Simulation summary

Calculations on GeSnO4 (P6_3mc) with r²SCAN (remark: doubtful) yield a mh* (harmonic average over directions) of 2.928 mₑ.

With GGA-PBE, we obtain for BaPbTi2O6 (I4mm) (+2% (110) biaxial strain) a cell volume per atom of 14.4 Å³ per atom.

Calculations on KTaO3 (potassium tantalate) (Pm-3m) with GGA-PBE yield an arithmetic mean of the Voigt and Reuss shear moduli of 123.1 GPa, an aggregate Young's modulus Y (VRH) of 302.9 GPa, a C11 of 416.9 GPa, a C12 of 72.05 GPa and a C44 of 98.03 GPa. As measured, KTaO3 (Pm-3m) has a shear modulus of 124 GPa, a Young's modulus of 316 GPa, a C11 of 431 GPa (cubic, single crystal, 298 K), a C12 of 102.7 GPa (cubic perovskite, single crystal, Brillouin scattering) and a C44 of 99 GPa (cubic perovskite, single crystal, Brillouin scattering).

Calculations on HfCr3N4 (Pm-3m) with GGA-PBEsol (remark: not the ground state) yield a unit-cell edge length a of 4.251 Å, a crystallographic density Dx of 8.441 g/cc and a mean nearest-neighbour distance of 2.126 Å.

With GGA-PBEsol, we obtain for YGaN2 (R-3m) (remark: without LO-TO splitting) a highest-frequency Γ mode without LO–TO splitting of 585 cm-1.

With PET-OMat-S (machine-learned potential), we obtain for SrCaMg4 (P6_3mc) (-3% (0001) biaxial strain) a total energy per atom referenced to zero strain of 10.63 meV per atom and an average in-plane normal stress (+ tensile, − compressive) of -2.106 GPa.

With GGA-PBEsol, we obtain for CsCu2Cl3 (Cmcm) (-0.8% (001) biaxial strain) a mh* (harmonic average over directions) of 3.051 mₑ, a total energy per atom referenced to zero strain of 0.344 meV per atom and an average in-plane normal stress (+ tensile, − compressive) of -0.121 GPa.

With GGA-PBEsol, we obtain for Mg2ZnO3 (I4/mmm) (-1.6% (001) biaxial strain) a static relative permittivity of 13.2.

Calculations on rock-salt lanthanum antimonide (Fm-3m) with GGA-PBE yield a cell volume per atom of 35.1 Å³ per atom. Measurements on LaSb (Fm-3m) find a volume of 34.35 Å³/atom (diffraction).

With GGA-PBE, we obtain for Si2GeSn (Cm) (-1.2% uniaxial strain along [100]) a cell volume per atom of 25.1 Å³ per atom.

With r²SCAN, we obtain for tetragonal perovskite barium titanate a formation energy of -3.45 eV/atom. As measured, BaTiO3 (P4mm) has a formation enthalpy of -1659.8 kJ/mol (298 K).

Calculations on SnBi4Te7 (P-3m1) (+1.5% biaxial (0001) strain at constant perpendicular cell length) with LDA yield a total energy per atom referenced to zero strain of 4.638 meV per atom and an average in-plane normal stress (+ tensile, − compressive) of 1.463 GPa.

Calculations on TaNbCo6 (P4/mmm) with GGA-PBE (remark: doubtful: it includes the strain energy of another functional's geometry) yield a formation energy of -0.19 eV/atom.

Calculations on HgPb2Sn (Cm) (external pressure of 1.5 GPa) with GGA-PBEsol yield a unit-cell edge length a of 6.002 Å, a b lattice parameter of 3.372 Å, a c-axis length of 10.69 Å, a crystallographic density Dx of 11.40 g/cc, a mean nearest-neighbour distance of 3.164 Å and a distance from lead to the closest atom in its first coordination shell of 3.173 Å.

With GGA-PBEsol, we obtain for orthorhombic tridymite (silica) (C222_1) a lowest zone-centre optic mode frequency (negative when imaginary) of 44.92 cm-1 and an ε∞ (isotropic average) of 2.215. When SiO2 (phase not stated) is measured, the electronic permittivity is 2.37.

Calculations on LiCdH2 (P4/mmm) (external pressure of 2.5 GPa) with SevenNet-l3i5 (machine-learned potential) yield a cell volume per atom of 10.7 Å³ per atom.

Calculations on ZrO2 (zirconia) (P4_2/nmc) with LDA yield a formation energy of -3.88 eV/atom. Experimentally, ZrO2 (phase not stated) has a formation enthalpy of -1097 kJ/mol (298 K).

With rigid-ion Morse (force field), we obtain for SrCaTi2O6 (I-42m) (-1.6% (001) biaxial strain) a total energy per atom referenced to zero strain of 4.952 meV per atom and an average in-plane normal stress (+ tensile, − compressive) of -4.286 GPa.

Calculations on LiInO2 (lithium indium oxide) (Pna2_1) (external pressure of 4 GPa) with GGA-PBEsol (remark: doubtful: it includes the strain energy of another functional's geometry) yield a H − H(P-6m2) of 5.06 meV per atom.

Calculations on BaPb2P2 (P-3m1) with PET-OMat-S (machine-learned potential) (remark: without LO-TO splitting) yield a highest-frequency Γ mode without LO–TO splitting of 274 cm-1.

Calculations on Hf3ZrO8 (P-4m2) (+2% (100) biaxial strain) with r²SCAN yield a cell volume per atom of 11.3 Å³ per atom.

Calculations on Ga3BAs3Sb (Cm) with r²SCAN yield a formation energy of -0.13 eV/atom.

With PBE+U, we obtain for CoAl4O7 (C2/c) a maximum local spin moment of 2.750 Bohr magnetons.

Calculations on LiFeAs (lithium iron arsenide) (P4/nmm) ([001] axis strained uniaxially by +0.5%) with PET-OMat-S (machine-learned potential) yield a total energy per atom referenced to zero strain of 0.118 meV per atom and a σ_uniaxial (tensile > 0) of 0.393 GPa.